formula; symmetry; case; theory; result; experiment
tetragonal SiS2; -; -; r2SCAN meta-GGA; "density 2.28 g/cm³; energy above competing phases 22 meV/atom; cohesive energy 4.26 eV/atom"; "SiS2 (Ibam): cohesive energy = 4.21 eV per atom (heats of formation); SiS2 (orthorhombic, Ibam): density = 2.02 g/cm³"
hexagonal Sb2Te; -; -; r2SCAN meta-GGA; "width of the hyperbolic range of photon energy 0.00 eV; chroma C* 4; lightness L* 86; redness a* 1; yellowness b* -3; share of sunlight that a flat surface absorbs 36 %"; -
Na2TlAs5S9; #1; -; r2SCAN+rVV10; volume 24.4 Å³/atom; -
NaHgSb; #216; -; PET-OMAD, quasi-harmonic to first order (on a structure that the potential relaxed and DFT didn't); "mean linear thermal expansion at 300 K by a learned potential 27.5 10⁻⁶/K; mean Grüneisen parameter at 300 K by a learned potential 1.92; thermal expansion along a at 300 K by a learned potential 27.5 10⁻⁶/K; thermal expansion along b at 300 K by a learned potential 27.5 10⁻⁶/K; thermal expansion along c at 300 K by a learned potential 27.5 10⁻⁶/K"; -
YFe2B2; #139; -; r2SCAN meta-GGA; volume 11.9 Å³/atom; -
Ti3Fe4Os2Si3; #139; -; r2SCAN meta-GGA; net moment 0.00 μB/atom; -
stephanite (Ag5SbS4); -; -; HSE06 hybrid DFT; calculated least direct gap 1.56 eV; band gap = 1.6 eV (stephanite)
Na3PO3S; #161; -; HSE06 hybrid DFT; calculated least direct gap 5.56 eV; -
Li2ZnMo2N4; #156; -; r2SCAN meta-GGA; "density 6.32 g/cm³; energy above competing phases 22 meV/atom; cohesive energy 4.50 eV/atom"; -
LiVMo3O12; #146; -; r2SCAN+rVV10; volume 11.6 Å³/atom; -
KAlO2; #122; -; r2SCAN meta-GGA; "electronic permittivity 2.58; lowest optical vibration 103 cm⁻¹; highest vibration at Γ, with the longitudinal shift 936 cm⁻¹; polar coupling factor 1/ε∞ − 1/ε0 0.264"; -
LuAgTe2; #9; -; r2SCAN+rVV10; "density 8.05 g/cm³; cohesive energy 4.12 eV/atom"; LuAgTe2 (trigonal, CuScS2 type, P3m1): density = 8.06 g/cm³ (X-ray)
RbRh2As2; #139; -; r2SCAN+rVV10, for the best-conducting or the mean polarisation; energy of the lowest plasmon for the best-conducting or the mean polarisation 14.11 eV; -
Na4In2H; Cmmm; -; r2SCAN+rVV10; volume 23.5 Å³/atom; -
CaSnSiS4; #62; -; an independent-particle absorption spectrum (r2SCAN+rVV10, shifted to HSE06's gap); "birefringence at 589 nm 0.212; refractive index at 589 nm 2.62; calculated height of the onset of absorption above the band gap 0.30 eV"; -
K4Po2Te; R-3m; -; r2SCAN+rVV10; static permittivity 9.0; -
Li6NiCo2O6F3; P-1; -; derived from harmonic phonons (r2SCAN+U, with PBEsol+U's Born charges); harmonic heat capacity per volume at 298 K by r2SCAN+U 3.83 MJ/(m³·K); -
NaLuGeO4; Pnma; -; r2SCAN meta-GGA; net moment 0.00 μB/atom; -
Hf6TlBi; #225; -; r2SCAN meta-GGA; volume 22.0 Å³/atom; -
ScRu2; #227; -; r2SCAN meta-GGA; energy of formation -0.37 eV/atom; -
FeOCl-type ZrNI; -; -; rev-vdW-DF2; "density 5.29 g/cm³; energy above competing phases -116 meV/atom"; density = 5.31 g/cm³ (FeOCl type, X-ray density, X-ray powder diffraction)
AcN; #160; -; r2SCAN+rVV10; "density 9.50 g/cm³; cohesive energy 5.68 eV/atom"; -
GeCl3; R-3; -; HSE06 hybrid DFT; calculated band gap 4.75 eV; -
CaZn2P2; #164; temperature: 300, grain: 50; Boltzmann equation in PET-MAD (on a structure that the potential relaxed and DFT didn't); "free path beyond which half of the heat is carried at 300 K by the Boltzmann equation in a learned potential 40.1 nm; mean lattice thermal conductivity in grains of 50 nm at 300 K by the Boltzmann equation in a learned potential 3.5 W/(m K)"; -
demicheleite-(I) (BiSI); -; -; r2SCAN+rVV10; energy of formation -0.50 eV/atom; formation enthalpy = -121.2 kJ/mol (powder, 298 K, EMF with an ionic-liquid electrolyte)
Ca2ZnN2; I4/mmm; -; r2SCAN+rVV10; volume 15.8 Å³/atom; volume = 16.26 Å³/atom (diffraction)
CuMn2InS4; #6; -; r2SCAN meta-GGA; volume 21.3 Å³/atom; -
Lu3Si5; P-62m; -; r2SCAN meta-GGA; volume 18.1 Å³/atom; -
CaY2BiPo2; #164; -; phonons alone in PBEsol, at 300 K; mean free path of electrons at 300 K 11.1 nm; -
Sb2S2BrCl; Pmc21; -; a calculation of effective masses (r2SCAN on HSE06+D3's structure, without spin-orbit coupling); "hole mass in the lightest direction 0.52 mₑ; hole mass in the heaviest direction 1.15 mₑ; holes' distance to the next band at their edge 0.57 eV; electrons' least distance to the next band, among the states near their edge 0.01 eV; holes' least distance to the next band, among the states near their edge 0.33 eV"; -
Ta3Ru4Rh2B6; #1; -; DFT (PBE); net moment 0.00 μB/atom; -
MgZr2S4; #10; wavelength: 633, thickness: 10; DFT (PBEsol); "yellowness b* 6; chroma C* 20; share of sunlight that a flat surface absorbs 60 %; transmittance of daylight through a film 10 nm thick 52 %; width of the hyperbolic range of photon energy 0.64 eV; contrast of the reflectance between polarisations at 633 nm 8 points"; -